Simulation summary

* VIrCo (No. 194), under biaxial strain of +1.5% in the (0001) plane: DFT (r2SCAN) calculated band gap 0.00 eV
* Hf3CB2 (I4/mmm): BEEF-vdW calculated band gap 0.00 eV
* ZnTe (F-43m), +1.5% shear strain between [001] and [110]: hybrid DFT (HSE06) calculated band gap 2.19 eV; vs lab value: unstrained ZnTe (cubic, F-43m): band gap = 2.26 eV (300 K)
* CaCdZn2Te4 (No. 160): DSH calculated band gap 2.12 eV
* Sr2AgAuBi2 (No. 8): hybrid DFT (HSE06) calculated band gap 0.00 eV
* YGa3N4 (No. 160): hybrid DFT (HSE06) calculated band gap 2.50 eV
* rutile SnO2 (No. 136), under biaxial strain of +2% in the (100) plane: GLLB-SC calculated band gap 2.84 eV; vs lab value: unstrained SnO2 (P42/mnm): band gap = 3.47 eV (298 K)
* MgTiZr2C (No. 123): DFT (PBEsol) calculated band gap 0.00 eV
* MgAl2GeN4 (No. 121): evGW@r2SCAN calculated band gap 5.25 eV
* Ge2N2O (No. 36): r2SCAN0+SOC calculated band gap 5.69 eV
* rock-salt GaN, uniaxially strained by +2% along [001]: DFT (PBEsol) calculated band gap 0.36 eV; vs lab value: unstrained GaN (P63mc): band gap = 3.34 eV
* Sn3SiGe4 (P-43m): SOGGA11 calculated band gap 0.00 eV
* FeRuRhGe (F-43m): HSE12 calculated band gap 0.00 eV
* CoSi2 (I4/mcm), on the lattice of CoGe2: HSE12 calculated band gap 0.00 eV
* BaSrNb2O6 (No. 225), external pressure of 10 GPa: PBEsol+DMFT calculated band gap 0.00 eV
* Pt2InF8 (No. 12), under biaxial strain of +2% in the (010) plane: hybrid DFT (HSE06) calculated band gap 0.00 eV